First-principles data

Compound, Symmetry, Case, Method, Remark, Result, measured
BaF6FeZn, #149, -, TPSS, -, maximum site-projected spin moment 3.658 μB, -
SrMgPdSnGe, C2221, -, rev-vdW-DF2, -, V/N 24 Å^3/atom, -
Ni2SbSn, #187, -, r2SCAN, -, "density of states within about 0.2 eV of the Fermi energy 0.474 states/eV per atom; mean Fermi speed 6.796 10⁵ m/s; Drude ħω_p (rms average over x, y and z) 6.365 eV; bare in-plane plasma frequency ω_p,ab 6.991 eV; c-axis Drude plasma frequency 4.877 eV; ⟨ρλ⟩ (orientational average) 9.614 10⁻¹⁶ Ω m²", -
Sc2Zr2CoNiZn2, I4mm, at 2 GPa, LDA, "doubtful: the average over energy may be far from the value at the Fermi level itself, and can even change the other way", density of states within about 0.2 eV of the Fermi energy 0.842 states/eV per atom, -
Sr2Nb2O7, Cmc21, -, r2SCAN+rVV10, -, V/N 14 Å^3/atom, volume = 13.58 Å³/atom (diffraction)
Mg2O6SrTe, #148, -, DD-RSH-CAM, -, calculated band gap E_g 6.9 eV, -
Ag2S3Sc2Se, #5, -1% biaxial strain parallel to (001), r2SCAN, -, d_max from Se to its first coordination shell 2.686 Å; strain perpendicular to the (001) plane 1.567 %, -
MoN4Ti2V, #156, -, PBEsol, without LO-TO splitting, highest phonon wavenumber at q = 0 (without LO–TO splitting) 625 cm^-1, -
F6PRh, #148, -, SevenNet-0 (machine-learned potential), without LO-TO splitting, highest phonon wavenumber at q = 0 (without LO–TO splitting) 626 cm^-1, -
InGaP2, P3m1, at 0.5 GPa, PET-OMat-S+D3(BJ) (machine-learned potential), -, V/N 23 Å^3/atom, -
InLuSe2, #166, -, r2SCAN, -, lowest Γ-point phonon frequency excluding acoustic modes (imaginary reported as negative) 36.72 cm^-1, -
CuNiSi4, #166, -, r2SCAN, -, lowest Γ-point phonon frequency excluding acoustic modes (imaginary reported as negative) 87.19 cm^-1, -